Simulation summary

Within PBE+D3, Li$_{7}$Au$_{2}$N$_{3}$ (R$\bar{3}$m) (remark: doubtful: the gap is so narrow that the bands may be inverted) is found to have a harmonic mean of the directional hole effective masses of 1.672 m0. Measurements on LiFePO4 (orthorhombic olivine, Pnma) find a saturation moment per atom of 0.6286 μB (single crystal, in a saturating field, 5 K, pulsed-field magnetization). Within PBE, LiFePO$_{4}$ (I$\bar{4}$) (ferromagnetic (101) planes stacked antiferromagnetically) is found to have a magnetic moment per atom of 0.00 Bohr magnetons per atom. As measured, BeO (P63mc) has a C33 of 491.6 GPa (wurtzite, 298 K, ultrasonic) and a C44 of 148 GPa (bromellite). Within PBEsol, wurtzite BeO is found to have a second-order elastic constant C$_{33}$ of 474.2 GPa and a second-order elastic constant C$_{44}$ of 137.0 GPa. LiOsO$_{3}$ (R$\bar{3}$c) was studied in SevenNet-l3i5 (machine-learned potential), where its second-order elastic constant C$_{44}$ equals 93.90 GPa. As measured, unstrained CsPbBr3 (Pm-3m) has a volume of 40.45 Å³/atom (diffraction). Within PET-OMat-S (machine-learned potential), cubic CsPbBr$_{3}$ ((111) in-plane biaxial strain of +1%) is found to have a volume of 43.6 Å^3/atom. Within PBE, pyrochlore Pb$_{2}$Ta$_{2}$O$_{7}$ is found to have a mass density of 9.322 g/cm3, a mean nearest-neighbor separation of 2.106 Å, a cell parameter a of 10.82 Å and a mean Pb-site bond distance (CN = 2) of 2.342 Å. MnCoAlSi (F$\bar{4}$3m) was studied in r2SCAN (remark: doubtful), where its electronic density of states near the Fermi level (within about 0.2 eV) equals 0.616 states/eV per atom. Within PBEsol, MnFeCoAl (F-43m) is found to have a second-order elastic constant C$_{12}$ of 195.8 GPa, a second-order elastic constant C$_{44}$ of 169.1 GPa, a largest atomic spin magnetic moment of 2.277 μ_B and a ν$_{VRH}$ of 0.323. CaZnO$_{2}$ (P3m1) ((11$\bar{2}$0) in-plane biaxial strain of -3%) was studied in LDA (remark: without LO-TO splitting), where its highest Γ-point phonon frequency equals 551 cm⁻¹. Within r2SCAN, In$_{5}$AlN$_{6}$ (P$\bar{4}$m2) ((001) in-plane biaxial strain of +1.5%) is found to have a cell parameter a of 3.505 Å, a lattice parameter c of 14.44 Å, a mass density of 6.412 g/cm3, a mean nearest-neighbor separation of 2.112 Å, a min. N–1NN distance of 1.959 Å and a distance from nitrogen to the furthest atom in its first coordination sphere of 2.169 Å. Within PBE, ScCu$_{2}$ (I4/mmm) ((001) in-plane biaxial strain of -1.6%) is found to have a cell parameter a of 3.261 Å, a lattice parameter c of 8.504 Å, a mass density of 6.317 g/cm3, a mean nearest-neighbor separation of 2.671 Å, a min. Sc–1NN distance of 2.745 Å and a distance from scandium to the furthest atom in its first coordination sphere of 2.763 Å. Within optB88-vdW, TiPtS$_{2}$Se$_{2}$ (P2/m) is found to have a ΔE$_{f}$ of -0.85 eV atom⁻¹. Within r2SCAN, ordered In$_{0.5}$Ga$_{0.5}$N (P3m1) is found to have a volume of 13.6 Å^3/atom. H2CoO2 (P-3m1) was studied in r2SCAN+rVV10, where its electronic density of states near the Fermi level (within about 0.2 eV) equals 1.021 states/eV per atom, its spin polarisation of the electronic states near the Fermi level equals -100 % and its largest atomic spin magnetic moment equals 2.706 μ_B. Within PBE, VTi3Si2Ge2 (Pmmm) is found to have an electronic density of states near the Fermi level (within about 0.2 eV) of 0.682 states/eV per atom. Within PBEsol, monoclinic HfO2 (P21/c) (+2% uniaxial strain along [010]) is found to have an elastic strain energy of 3.892 meV/atom and a uniaxial stress (tension positive) of 5.764 GPa. Ba2SrTi3O9 (P4/mmm) (-0.5% uniaxial strain along [001]) was studied in rigid-ion Morse (force field), where its volume equals 12.6 Å^3/atom. Within r2SCAN, BaCaTi2O6 (Pmm2) (+3% uniaxial strain along [010]) is found to have a distance from oxygen to the furthest atom in its first coordination sphere of 2.082 Å and an average transverse strain of -1.068 %. Tl$_{2}$As$_{2}$TiS$_{6}$ (P$\bar{3}$) was studied in PET-MAD-S 1.6 (machine-learned potential) (remark: without LO-TO splitting), where its highest Γ-point phonon frequency equals 376 cm⁻¹. Within PET-OMat-S (machine-learned potential), TiSiC$_{2}$ (R3m) is found to have an arithmetic mean of the Voigt and Reuss shear moduli of 67.83 GPa, a polycrystalline Young's modulus (Hill) of 179.9 GPa, a second-order elastic constant C$_{11}$ of 317.3 GPa, a second-order elastic constant C$_{12}$ of 100.9 GPa, a second-order elastic constant C$_{13}$ of 91.94 GPa and a second-order elastic constant C$_{33}$ of 347.2 GPa. beta-quartz SiO$_{2}$ (+0.75% uniaxial strain parallel to [1$\bar{1}$00]) was studied in PBEsol, where its average transverse strain equals -0.247 %. Measurements on Cd0.5Zn0.5Se (alloy, F-43m) find a band gap of 2.1 eV (experimental value quoted from Adachi's 2009 compilation). Within HSE06@PBE, ordered Cd$_{0.5}$Zn$_{0.5}$Se (R3m) is found to have a computed bandgap energy of 1.60 eV. SrZrO3 (Cmcm) was studied in PBE, where its relative total energy (Pnma phase taken as zero) equals 5.96 meV/atom. Within PBE, ZrHf$_{2}$Nb$_{2}$N$_{5}$ (R3m) is found to have a mass density of 10.26 g/cm3, a mean nearest-neighbor separation of 2.236 Å, a cell parameter a of 3.180 Å, a lattice parameter c of 39.02 Å and a mean Hf-site bond distance (CN = 6) of 2.251 Å. Within AM05, CuAu-type MgIn ((110) in-plane biaxial strain of +1%) is found to have an electronic density of states near the Fermi level (within about 0.2 eV) of 0.398 states/eV per atom, a mean Fermi velocity ⟨v$_{F}$⟩ of 12.98 10⁵ m/s, an elastic strain energy of 1.414 meV/atom and an average in-plane stress (tensile positive) of 0.943 GPa. NbW$_{2}$Si$_{6}$ (C222) (+2% uniaxial strain parallel to [100]) was studied in PET-OMAD-S (machine-learned potential), where its volume equals 13.8 Å^3/atom. Within HSE06@PBE, ZrSn$_{3}$S$_{8}$ (R$\bar{3}$m) (+1.5% (0001) biaxial strain, out-of-plane dimension fixed) is found to have a computed bandgap energy of 1.47 eV. Within PET-MAD-S 1.6 (machine-learned potential), antiperovskite Sc$_{3}$BIn (Pm$\bar{3}$m) is found to have a minimum optical phonon frequency ω$_{min}$ at the Γ point (imaginary modes negative) of 119.4 cm⁻¹. Within PBEsol, KLaRu2O6 (I-42m) (+0.75% biaxial strain in the (001) plane) is found to have a magnetic moment per atom of 0.14 Bohr magnetons per atom. In experiments on Se (P3121), the smallest direct gap is 1.95 eV (at an unstated temperature). t-Se was studied in PBE (remark: doubtful), where its computed minimum direct band gap equals 1.133 eV. Within SCAN, Ta$_{3}$WHfC$_{5}$ (Imm2) (remark: doubtful: it includes the strain energy of another functional's geometry) is found to have a ΔE$_{f}$ of -0.54 eV atom⁻¹. Within CHGNet 0.3.0 (machine-learned potential), Sr$_{2}$TiNbO$_{6}$ (P4/mmm) ((100) in-plane biaxial strain of -0.8%) is found to have a volume of 12.9 Å^3/atom.